With r²SCAN, we obtain for CdIn2GeO6 in P-6m2 a cell volume per atom of 13.0 Å3/atom.

With PBE, we obtain for Ga3AlO6 in Cm a cell volume per atom of 10.7 Å3/atom.

With vdW-DF-cx, we obtain for Co2NiGe6 in P-3m1 a cell volume per atom of 15.2 Å3/atom.

With PBEsol, we obtain for PbCu2S2 in I4/mmm a cell volume per atom of 17.3 Å3/atom.

Experiment gives unstrained RuO2 (P42/mnm) a volume of 10.46 Å³/atom (diffraction). Calculations on rutile-type ruthenium(IV) oxide (-1.2% biaxial strain in the (001) plane) with PBEsol yield a cell volume per atom of 10.1 Å3/atom.

With optB88-vdW, we obtain for TaMoN2 in P63/mmc a cell volume per atom of 10.5 Å3/atom.

With PBEsol, we obtain for ZrTi3O8 in Cm (+3% uniaxial strain along [100]) a cell volume per atom of 12.2 Å3/atom.

Calculations on ZrAgTeSe in R3m (at 8 GPa) with LDA yield a cell volume per atom of 20.7 Å3/atom.